Calculated properties

FeCoPtNi (I-4m2), (100) face, 7.3 Å film / HSE06 (remark: doubtful: the cells may be in different spin or electronic states, so their differences needn't come from the stated change) / net magnetic moment: 1.64 μB per atom
RbMgRhCl6 (P312), (11-20) face, 6.2 Å film / HSE06 / computed band gap: 2.63 eV
LaIr3Pt2 (P6/mmm), cobalt dopant on a platinum site, 1 in 12 / PET-OMat-S (machine-learned potential) / substitution energy: 0.95 eV
HfSc7As4 (I-42m) / SevenNet-0 (machine-learned potential) / volume: 20.5 Å³ per atom
magnesium cyanamide (R-3m), (10-10) face, 4.7 Å film / HSE06 (remark: doubtful: it includes the strain energy of another functional's geometry) / surface energy: 1.46 J/m²
TiTaO4 (P21/c), (001) face, 10.1 Å film / r2SCAN / surface energy: 1.37 J/m²
Ga4PAs2Sb (Pm), silicon dopant on an arsenic site (site 1 of 2), 1 in 8 / BEEF-vdW (remark: doubtful) / substitution energy: 1.10 eV
PdCuAl2 (Fm-3m), (110) face, 8.5 Å film / r2SCAN (remark: doubtful) / density of states within about 0.2 eV of the Fermi level: 0.380 states/eV per atom
cubic Laves phase YbPt2, neutral ytterbium vacancy defect, 24-atom cell, Yb-rich / r2SCAN (remark: doubtful) / formation energy: 2.75 eV
Nb3Ru (P4/mmm), titanium dopant on a niobium site (next to 8 Nb), 1 in 24 / r²SCAN+D3(BJ) / density of states within about 0.4 eV of the Fermi level: 0.601 states/eV per atom
TaRuFeAl (F-43m) / PBEsol / shear modulus (Hill average): 138.5 GPa / Young's modulus (Hill average): 350.1 GPa / elastic constant C11: 435.9 GPa / elastic constant C12: 153.5 GPa / elastic constant C44: 136.7 GPa
CoNi2Si3 (P21/m) / HSE06 / computed band gap: 0.00 eV
CrMnSe4 (P2/m), free-standing 2D crystal, 1 layer / optPBE-vdW / density of states within about 0.2 eV of the Fermi level: 0.434 states/eV per atom / spin polarisation near the Fermi level: 75.96 % / largest spin moment on one atom: 2.994 μB
MoWCrPdN (Pmmm) / r2SCAN / density of states within about 0.4 eV of the Fermi level: 0.884 states/eV per atom / energy of mixing from Mo2CrPdN and W2CrPdN in the P4/mmm structure: 32.89 meV/atom
Rb2PdH6 (Fm-3m), strontium dopant on a rubidium site, 1 in 8 / DSH (remark: doubtful) / net spin moment of the cell: 0.250 μB / largest spin moment on one atom: 0.018 μB
Nb3Br8 (P-3m1) / rVV10 / volume: 26.3 Å³ per atom [measured: Nb3Br8 (R-3m): volume 25.64 Å³/atom (diffraction)]
MgAu3Cu (C2/c), lithium dopant on a magnesium site, 1 in 6 / r2SCAN / density of states within about 0.4 eV of the Fermi level: 0.276 states/eV per atom
Rb2NaCuF6 (Fm-3m), zinc dopant on a copper site, 1 in 4 / r2SCAN / largest spin moment on one atom: 1.154 μB
W3MoC4 (P-6m2) / optPBE-vdW / computed band gap: 0.00 eV
wolframite-type ScTaO4 (P2/c), Mo substituting for Ta, 1 in 4 / DD-RSH-CAM (remark: doubtful) / computed widest gap near the Fermi level: 3.320 eV
LaSc2BiO6 (Pmm2), neutral fluorine interstitial, 30-atom cell, from the pure elements / LDA (remark: doubtful: it includes the strain energy of another functional's geometry) / formation energy: -1.86 eV
MgInAl (I4mm), neutral indium vacancy defect, 27-atom cell / PBEsol / density of states within about 0.4 eV of the Fermi level: 0.444 states/eV per atom
MnFeSi (P-62m), (10-10) face, 16.4 Å film / HSE06 / computed band gap: 0.00 eV
Hf4MoWSi4 (P4/m) / PET-OMat-S (machine-learned potential) / bulk modulus: 173 GPa